Computed values

LuCaNaH6 (space group P-6), at 2.5 GPa | PET-OMat-S (machine-learned potential) | volume: 10 Å³ per atom
CrHf2N (space group P63/mmc) | r2SCAN meta-GGA (remark: not the ground state) | volume: 15 Å³ per atom
half-Heusler SnPdZr, +1% biaxial strain in the (111) plane | r2SCAN meta-GGA | volume: 22 Å³ per atom; vs expt.: unstrained SnPdZr (F-43m): volume 21.05 Å³/atom (diffraction)
Bi2Ga2Cs2O (space group C2/m) | revPBE0 | volume: 34 Å³ per atom
Li2K2SSe (space group P4mm) | PET-OMat-S (machine-learned potential) | volume: 23 Å³ per atom
orthorhombic magnesium silicon nitride, +0.75% biaxial strain in the (100) plane | MS-PBEl | volume: 11 Å³ per atom
Zn3AuCa2 (space group R-3m) | SG4 | volume: 19 Å³ per atom
CaRhMnSi2 (space group I-4m2) | HSE06 hybrid DFT (remark: doubtful) | volume: 17 Å³ per atom
Mg2Sc2MoWO8 (space group C2/m), -1.5% uniaxial strain along [010] | r2SCAN meta-GGA (remark: not the ground state) | volume: 12 Å³ per atom
Sn2Rh2CaSr (space group Imma) | DFT (PBEsol) | volume: 24 Å³ per atom
BaAu2PbTe4 (space group I222) | HSE06 hybrid DFT | volume: 36 Å³ per atom
ordered In0.5Al0.5N (space group R3m), -0.8% biaxial strain in the (10-10) plane | r2SCAN meta-GGA | volume: 13 Å³ per atom
Ti6N (space group P-31m), +1% biaxial strain in the (0001) plane | HSE06 hybrid DFT | volume: 15 Å³ per atom
RbCdP (space group P-6m2) | PET-OMAD-S (machine-learned potential) | volume: 30 Å³ per atom
gallium (Ga) (space group R-3m) | HSE06 hybrid DFT | volume: 22 Å³ per atom; vs expt.: Ga (Cmcm): volume 18.68 Å³/atom (257 K, diffraction)
PtPdSr2As2 (space group Pc) | mBEEF | volume: 23 Å³ per atom
TiAl2 (space group Pmmn) | DFT (PBEsol) | volume: 16 Å³ per atom; vs expt.: TiAl2 (Cmmm): volume 16.09 Å³/atom (diffraction)
BiSeO (space group I4/mmm) | BEEF-vdW | volume: 22 Å³ per atom
zirconium nickel tin (ZrNiSn) (space group P63mc) | DFT (PBEsol) | volume: 18 Å³ per atom; vs expt.: ZrNiSn (F-43m): volume 19.04 Å³/atom (diffraction)
TaS (space group P63/mmc) | SevenNet-0 (machine-learned potential) | volume: 15 Å³ per atom
Hg6S5Se (space group P31m) | Stillinger-Weber (force field) | volume: 26 Å³ per atom
SrSb2SnO6 (space group R3) | r2SCAN meta-GGA (remark: doubtful) | volume: 18 Å³ per atom
YZnNiGe2 (space group I-4m2) | PET-OMat-S (machine-learned potential) | volume: 17 Å³ per atom
potassium germyl (KGeH3) (space group P21/m) | r2SCAN+D3(BJ)-ATM | volume: 16 Å³ per atom
GaSi3C3N (space group Pm) | DFT (PBEsol) | volume: 11 Å³ per atom
ZrYSb2 (space group C2/m) | r2SCAN meta-GGA | volume: 27 Å³ per atom
RhCu2Al3 (space group P4/mmm) | vdW-DF-C09 | volume: 13 Å³ per atom
Y2Sc3N5 (space group Immm) | PET-OMAD-S (machine-learned potential) | volume: 12 Å³ per atom
Mg2Pd2Al (space group Immm), +0.5% uniaxial strain along [001] | PET-OMAD-S (machine-learned potential) | volume: 17 Å³ per atom
CdZn2MgTe4 (space group Pm) | revPBE0 | volume: 32 Å³ per atom
AgAu2 (space group I4/mmm) | MACE-MPA-0 (machine-learned potential) | volume: 18 Å³ per atom
Pb3SnSTeSe2 (space group Pmm2) | r2SCAN meta-GGA | volume: 30 Å³ per atom